First-principles data

Formula  Space group  Method  Remark  Result  observed
Ca7Ag24AuF48  Cmm2  r2SCAN  the magnetic order is undecided  maximum local magnetic moment 0.48 μB; magnetic polarization J 0.06 T  -
monoclinic Ca₆Mn₅TiO₁₈  P2₁/c, no. 14  r2SCAN+U  the magnetic order is undecided  maximum local magnetic moment 2.55 μB; magnetic polarization J 0.00 T; energy gain of the FM state over the most stable alternative spin configuration -16 meV per magnetic atom  -
CoNiSi2  Pmn21  r2SCAN  the magnetic order is undecided  maximum local magnetic moment 0.18 μB; magnetic polarization J 0.04 T; unsigned degree of spin polarisation at EF 8 %; energy gain of the FM state over the most stable alternative spin configuration 1 meV per magnetic atom  -
monoclinic Ti₁₆Os₁₆Ir₁₆Ga₁₅Ge  Cm, no. 8  r2SCAN  the magnetic order is undecided  maximum local magnetic moment 0.23 μB; magnetic polarization J 0.01 T; unsigned degree of spin polarisation at EF 52 %  -
monoclinic Al₃VO₆  P2₁/m, no. 11  r2SCAN+U  -  maximum local magnetic moment 1.48 μB; magnetic polarization J 0.00 T; energy gain of the FM state over the most stable alternative spin configuration -15 meV per magnetic atom  -
Sr8AlV3O16  C2/m  r2SCAN+U  the magnetic order is undecided  maximum local magnetic moment 0.78 μB; magnetic polarization J 0.06 T; energy gain of the FM state over the most stable alternative spin configuration 0.0 meV per magnetic atom  -
orthorhombic La₅Si₄  Pnma, no. 62  r2SCAN  the magnetic order is undecided  maximum local magnetic moment 0.13 μB; magnetic polarization J 0.04 T; unsigned degree of spin polarisation at EF 42 %  -
orthorhombic Tc₃Co  Pmm2, no. 25  r2SCAN  -  maximum local magnetic moment 1.53 μB; magnetic polarization J 0.01 T; unsigned degree of spin polarisation at EF 1 %; energy gain of the FM state over the most stable alternative spin configuration -53 meV per magnetic atom  -
tetragonal GdBi₃₁O₁₆Se₃₂  P4mm, no. 99  r2SCAN+rVV10  the magnetic order is undecided  maximum local magnetic moment 6.88 μB; magnetic polarization J 0.04 T; energy gain of the FM state over the most stable alternative spin configuration 0.0 meV per magnetic atom  -
epsilon-ferric oxide  -  r2SCAN+U  -  maximum local magnetic moment 3.90 μB; magnetic polarization J 0.00 T; energy gain of the FM state over the most stable alternative spin configuration -234 meV per magnetic atom  Fe2O3 (Pna21): ordered moment = 3.9 μB (nanostructure, for Fe, neutron powder diffraction at 200 K), saturation moment per atom = 0.09378 μB (nanostructure, 5 K, SQUID magnetometry)
NaLi6CaCo10Al12  P4mm  r2SCAN  -  maximum local magnetic moment 0.75 μB; magnetic polarization J 0.00 T; unsigned degree of spin polarisation at EF 0.00 %; energy gain of the FM state over the most stable alternative spin configuration -7 meV per magnetic atom  -
orthorhombic TiMnCo  Imma, no. 74  r2SCAN  -  maximum local magnetic moment 2.98 μB; magnetic polarization J 0.87 T; unsigned degree of spin polarisation at EF 7 %; energy gain of the FM state over the most stable alternative spin configuration 115 meV per magnetic atom  -
tetragonal TiTcO₄  P4̄2₁m, no. 113  r2SCAN  -  maximum local magnetic moment 1.58 μB; magnetic polarization J 0.00 T; energy gain of the FM state over the most stable alternative spin configuration -106 meV per magnetic atom  -
Co2FeGa  Fm-3m  r2SCAN  -  maximum local magnetic moment 2.95 μB; magnetic polarization J 1.32 T; unsigned degree of spin polarisation at EF 6 %  saturation moment per atom = 1.3 μB (low temperature compared to Tc, SQUID magnetometry)
Ge2MoN4  P21/m  r2SCAN  -  maximum local magnetic moment 0.69 μB; magnetic polarization J 0.00 T; energy gain of the FM state over the most stable alternative spin configuration -68 meV per magnetic atom  -
orthorhombic Y₂AlSi  Amm2, no. 38  r2SCAN  -  maximum local magnetic moment 0.12 μB; magnetic polarization J 0.00 T; unsigned degree of spin polarisation at EF 0.00 %; energy gain of the FM state over the most stable alternative spin configuration -12 meV per magnetic atom  -
triclinic Mg₆CdMnGa₈Al₈O₃₂  P1, no. 1  PBE0  the magnetic order is undecided  maximum local magnetic moment 4.16 μB; magnetic polarization J 0.11 T  -
orthorhombic ordered Cs₀.₅Rb₀.₅  Pmma, no. 51  r2SCAN  -  maximum local magnetic moment 0.03 μB; magnetic polarization J 0.01 T; unsigned degree of spin polarisation at EF 3 %  -
orthorhombic RbFe₁₂Co₁₄Ga₄  Cmcm, no. 63  r2SCAN  the magnetic order is undecided  maximum local magnetic moment 3.08 μB; magnetic polarization J 1.63 T; unsigned degree of spin polarisation at EF 20 %; energy gain of the FM state over the most stable alternative spin configuration 0.0 meV per magnetic atom  -
Ca4Ni3Sc(P2O7)4  P1  r2SCAN+U  the magnetic order is undecided  maximum local magnetic moment 1.74 μB; magnetic polarization J 0.07 T; energy gain of the FM state over the most stable alternative spin configuration -1 meV per magnetic atom  -
Ba8MgMn2Pd8Zn  P2/m  r2SCAN+rVV10  -  maximum local magnetic moment 4.12 μB; magnetic polarization J 0.00 T; unsigned degree of spin polarisation at EF 0.00 %; energy gain of the FM state over the most stable alternative spin configuration -41 meV per magnetic atom  -
monoclinic CuMg₈Hg₆MoTe₁₆  Cm, no. 8  r2SCAN+rVV10  the magnetic order is undecided  maximum local magnetic moment 2.16 μB; magnetic polarization J 0.03 T; unsigned degree of spin polarisation at EF 100 %; energy gain of the FM state over the most stable alternative spin configuration 2 meV per magnetic atom  -
TiCuGe  P-62m  r2SCAN  -  maximum local magnetic moment 0.75 μB; magnetic polarization J 0.00 T; unsigned degree of spin polarisation at EF 0.00 %; energy gain of the FM state over the most stable alternative spin configuration -50 meV per magnetic atom  -
tetragonal MnIrPd  P4/nmm, no. 129  r2SCAN  -  maximum local magnetic moment 3.85 μB; magnetic polarization J 0.00 T; unsigned degree of spin polarisation at EF 0.00 %; energy gain of the FM state over the most stable alternative spin configuration -178 meV per magnetic atom  -
tetragonal Ba₂NiO₄  I4/mmm, no. 139  r2SCAN  the magnetic order is undecided  maximum local magnetic moment 0.70 μB; magnetic polarization J 0.09 T; unsigned degree of spin polarisation at EF 65 %; energy gain of the FM state over the most stable alternative spin configuration 0.0 meV per magnetic atom  -
tetragonal ThMnSi  P4/nmm, no. 129  r2SCAN  -  maximum local magnetic moment 3.50 μB; magnetic polarization J 0.00 T; unsigned degree of spin polarisation at EF 0.00 %; energy gain of the FM state over the most stable alternative spin configuration -145 meV per magnetic atom  -
cubic MnFeSb  F4̄3m, no. 216  r2SCAN  -  maximum local magnetic moment 3.94 μB; magnetic polarization J 0.43 T; unsigned degree of spin polarisation at EF 95 %; energy gain of the FM state over the most stable alternative spin configuration -173 meV per magnetic atom  -
orthorhombic Ba₁₆Cu₇ThHfTe₇O₄₈  Amm2, no. 38  r2SCAN+U  the magnetic order is undecided  maximum local magnetic moment 0.73 μB; magnetic polarization J 0.03 T; energy gain of the FM state over the most stable alternative spin configuration -8 meV per magnetic atom  -
tetragonal NaLi₂Sc₅W₁₀Mo₂  P4mm, no. 99  r2SCAN  the magnetic order is undecided  maximum local magnetic moment 0.69 μB; magnetic polarization J 0.00 T; unsigned degree of spin polarisation at EF 0.00 %; energy gain of the FM state over the most stable alternative spin configuration -0.3 meV per magnetic atom  -
Sr9YV6O26  Pm  r2SCAN+U  the magnetic order is undecided  maximum local magnetic moment 0.86 μB; magnetic polarization J 0.02 T; energy gain of the FM state over the most stable alternative spin configuration 0.0 meV per magnetic atom  -
rhombohedral NiMnSn₂O₆  R3̄, no. 148  r2SCAN+U  the magnetic order is undecided  maximum local magnetic moment 4.20 μB; magnetic polarization J 0.00 T; energy gain of the FM state over the most stable alternative spin configuration -8 meV per magnetic atom  -
Cu18Co4Te15  P4mm  r2SCAN  -  maximum local magnetic moment 2.02 μB; magnetic polarization J 0.00 T; unsigned degree of spin polarisation at EF 0.00 %; energy gain of the FM state over the most stable alternative spin configuration -9.9 meV per magnetic atom  -